Calculated properties

We ran SCAN on a neutral Ti monovacancy (site 2 of 2) in HfNbTi₂O₈ [Pmm2] (relative to the pure elements, supercell of 24 atoms) (remark: doubtful: it includes the strain energy of another functional's geometry) and found that its E_form is 10.09 eV.
When the (001) surface of Ir2Si [Pnma] (7.6 Å film) is calculated with HSE06 (remark: doubtful: it includes the strain energy of another functional's geometry), the surface formation energy is 2.30 J m⁻².
When a (100)-oriented film of LaIrSn₃ (thickness t ≈ 10 Å (ordered-cell indices), Ge substitution at the outermost Sn sites) is calculated with HSE12, the density of states within about 0.2 eV of the Fermi energy is 0.411 states/eV per atom.
We ran PBEsol on a neutral N vacancy (3-fold site) in BSiPN4 [R3] (56-atom cell) and found that its M_tot per cell is 1 μB and its max. atomic spin moment ms is 0.101 μB.
We ran MS1 on a neutral Cr vacancy in TiCrC [R3m] (36-atom cell, from the pure elements) (remark: doubtful: it includes the strain energy of another functional's geometry) and found that its E_form is 1.70 eV.
We ran HSE06 on a Zr dopant on a La site (site 1 of 2) in ordered LaTa₀.₅Nb₀.₅O₄ [P2] (1 out of 4) and found that its calculated width of the largest electronic gap close to EF is 3.081 eV, its calculated energy gap between occupied and unoccupied states is 1.526 eV, its M_tot per cell is 1 μB and its max. atomic spin moment ms is 0.744 μB.
We ran LDA on a Sb dopant on a Hf site in a sheet of HfZr₂S₆ (1 out of 4) (remark: doubtful: the k-mesh, or the interpolation on it, may be too coarse) and found that its M_tot per cell is 0.001 μB and its max. atomic spin moment ms is 0.000 μB.
We ran HSE06 on the (112̄0) facet of CdAl₄As₄Se [R3m] (film 8.1 angstroms in thickness) and found that its surface formation energy is 0.66 J m⁻².
We ran r2SCAN on Pd substituting for Cu in TiCu2Al [Fm-3m] (1 in 16) (remark: doubtful) and found that its substitution energy is -1.08 eV.
When a Se dopant on an As site in chromium diarsenide [Pnn2] (1 out of 24) is calculated with vdW-DF2 (remark: doubtful), the M_tot per cell is 0.007 μB and the max. atomic spin moment ms is 2.402 μB.
When double perovskite LiLa₂MoO₆ is calculated with HISS, the max. atomic spin moment ms is 0.591 μB.
When a neutral As monovacancy (site 2 of 3) in GaAl₆P₄As₃ [R3m] (cell size N_atoms = 42) is calculated with M08-SO, the calculated width of the largest electronic gap close to EF is 1.350 eV, the calculated energy gap between occupied and unoccupied states is 0.000 eV and the max. atomic spin moment ms is 0.078 μB.
In experiments on undoped LuPO4 (I41/amd), the band gap is 8.27 eV (approximate). When a Mg dopant on a Lu site in scheelite-type lutetium phosphate (1 out of 4) is calculated with HISS, the calculated width of the largest electronic gap close to EF is 8.027 eV, the calculated energy gap between occupied and unoccupied states is 0.543 eV, the M_tot per cell is 1 μB and the max. atomic spin moment ms is 0.224 μB.
When a neutral C interstitial defect in Fe₇B₃ [P6₃mc] (cell size N_atoms = 40) is calculated with PBEsol, the density of states within about 0.4 eV of the Fermi energy is 0.839 states/eV per atom, the spin polarization P close to the Fermi level is -16.47 %, the M_tot per cell is 45.93 μB and the max. atomic spin moment ms is 1.883 μB.
We ran vdW-DF2 on Hg5S3Se2 [C2] (remark: doubtful: it includes the strain energy of another functional's geometry) and found that its formation energy is 0.06 eV/atom.
We ran optB86b-vdW on a Sn dopant on a P site (4-fold site) in magnesium tetraphosphide [P2₁/c] (1 out of 32) and found that its M_tot per cell is 0.953 μB and its max. atomic spin moment ms is 0.316 μB.
When the (100) surface of O'3-NaNiO2 [C2/m] (5.0 Å film) is calculated with PBEsol, the conduction band minimum below the vacuum level is 6.24 eV.
We ran HISS+SOC on a neutral Se vacancy in Pb2Sn2SeTe3 [R-3m] (32-atom cell) and found that its calculated energy gap between occupied and unoccupied states is 0.000 eV.
When Ni substituting for Nb in AlB2-type NbB2 [P6/mmm] (1 in 8) is calculated with r2SCAN, the density of states within about 0.4 eV of the Fermi energy is 0.273 states/eV per atom.
We ran r2SCAN on the (100) facet of Cu₃Sn [I4/mmm] (film 5.7 angstroms in thickness) and found that its surface formation energy is 1.17 J m⁻².
When a neutral Cu-on-S antisite in CuHgSI [Pna2₁] (relative to the pure elements, supercell of 32 atoms) is calculated with r2SCAN, the E_form is 2.09 eV.
When ordered Cu₂SiSe₀.₅S₂.₅ [Cm] is calculated with PET-OMAD-S (machine-learned potential), the bulk elastic modulus is 87 GPa.
When a Ge dopant on a P site (site 2 of 3) in Ga₄BP₅ [I4̄m2] (1 out of 25) is calculated with PBEsol, the calculated width of the largest electronic gap close to EF is 0.360 eV and the calculated energy gap between occupied and unoccupied states is 0.000 eV.
We ran HSE06 on the (010) facet of ordered In₀.₂Al₀.₈As₀.₆Sb₀.₄ [Imm2] (film 4.2 angstroms in thickness) and found that its VBM depth below vacuum is 5.48 eV.
We ran r2SCAN on the (101̄0) facet of Sc₃CoAl₃Sn₂ [P6̄2m] (film 18.0 angstroms in thickness) and found that its surface formation energy is 1.08 J m⁻².
We ran r2SCAN on a (001)-oriented film of ZnInGa (thickness t ≈ 12 Å (ordered-cell indices), Cd substitution at the outermost Ga sites) and found that its WF is 3.81 eV.
We ran vdW-DF3-opt2 on P substituting for N (next to 2 Ge and 2 Si) in SnGe2Si3N8 [Imm2] (1 in 16) (remark: doubtful: it includes the strain energy of another functional's geometry) and found that its substitution energy is 3.39 eV.
In the lab, Ga2Te5 (I4/m) shows a smallest direct gap of 1.36 eV (film, optical absorption corrected for scattering). We ran r2SCAN+rVV10 on a Nb dopant on a Te site (3-fold site) in digallium pentatelluride [I4/m] (1 out of 20) and found that its calculated width of the largest electronic gap close to EF is 0.262 eV and its calculated energy gap between occupied and unoccupied states is 0.262 eV.
When NbMn [Pm3̄m] is calculated with mBEEF, the calculated electronic band gap is 0.00 eV.
We ran r2SCAN on the (112̄0) facet of Ag₂Cu₇ [P3̄1m] (film 6.8 angstroms in thickness) and found that its surface formation energy is 1.42 J m⁻².
When the (010) facet of barium magnesium fluoride [Cmcm] (film 21.6 angstroms in thickness) is calculated with PBEsol, the VBM depth below vacuum is 8.32 eV.
We ran SCAN on MgBeSi2P4 [I-4] and found that its mean atomic volume is 18.6 Å³ per atom.